DFT results

1. FeCrGe2 (space group P21), double counting: fixed, kelvin: 600: PBEsol+DMFT at 600 K with a fixed double counting spectral weight on magnetic ions normalised to the total at the poorer edge of the DMFT energy gap, assigned 0 if there is no gap or a broad band sets it 0.0 %
2. CaCuAs (space group P63/mmc): hybrid DFT (HSE06) calculated band gap 0.00 eV
3. CoNi3CaO8 (space group C2/m): r2SCAN+U ΔE_f -1.31 eV per atom
4. MoVSr2O6 (space group P21/c): r2SCAN+U maximum local magnetic moment 0.96 μB, magnetic polarization J 0.00 T, energy advantage of parallel spin alignment over the best alternative arrangement -68 meV per magnetic atom
5. Mn3Fe2WO9 (space group P63cm): DFT (r2SCAN) ρ 6.21 g/cc, cohesive energy (E_coh) 5.45 eV per atom
6. SnWZr2 (space group F-43m): DFT (r2SCAN) net magnetic moment μ 0.00 Bohr magnetons per atom
7. FeCo3Na4O8 (space group R-3m): r2SCAN+U ΔE_f -1.54 eV per atom
8. CsMnI3 (space group P63/mmc): PBEsol+DMFT at 600 K magnetic-ion contribution to the states at the poorer edge of that gap 28 %
9. PrLiS2 (space group I41/amd): DFT (r2SCAN) (remark: 4f moments left out) net magnetic moment μ 0.00 Bohr magnetons per atom
10. Rb2Fe2O3F2 (space group R32): DFT-PBE net magnetic moment μ 0.00 Bohr magnetons per atom
11. K2Ba2Pt3 (space group I213): hybrid DFT (HSE06) calculated band gap 1.44 eV
12. SiI2Br (space group C2/m): r2SCAN+D4 calculated band gap 3.43 eV
13. CuYTeSe (space group Pnma): hybrid DFT (HSE06) calculated band gap 1.64 eV
14. SnSiP2 (space group I-42d): hybrid DFT (HSE06) calculated band gap 0.00 eV
15. elpasolite LuNaCs2Br6 (space group Fm-3m): DD-RSH-CAM with spin-orbit coupling calculated band gap 7.30 eV
16. TaBeB (space group P-6m2): DFT-PBE mean atomic volume 10.0 Å3/atom
17. Ta2CeO6 (space group C2/m): DFT-PBE maximum local magnetic moment 0.88 μB, magnetic polarization J 0.09 T, unsigned degree of spin polarisation at E_F 80 %, energy advantage of parallel spin alignment over the best alternative arrangement 0.0 meV per magnetic atom
18. rhombohedral La2NiMnO6 (space group R-3): r2SCAN+U maximum local magnetic moment 2.73 μB, magnetic polarization J 0.50 T [observed: La2NiMnO6 (B-site ordered monoclinic double perovskite, P21/c): saturation moment per atom 0.425 μB (ceramic, 10 K, SQUID-VSM magnetometry); La2NiMnO6 (double perovskite): ordered moment 3 μB (ceramic, for Mn, neutron diffraction)]
19. KCaP (space group P4/nmm): DFT-PBE ΔE_f -0.81 eV per atom
20. Na2H3F5 (space group Amm2): hybrid DFT (HSE06) mean atomic volume 11.8 Å3/atom
21. SnYbGd2C (space group P4/mmm): DFT (r2SCAN) net magnetic moment μ 2.80 Bohr magnetons per atom
22. antiperovskite InLa3N (space group Pm-3m): DFT (r2SCAN) net magnetic moment μ 0.00 Bohr magnetons per atom
23. CuCs2O2 (space group P42/mbc): DFT (r2SCAN) ΔE_f -1.01 eV per atom
24. Li2BaSnSe4 (space group I-42m): r2SCAN+rVV10 mean atomic volume 26.8 Å3/atom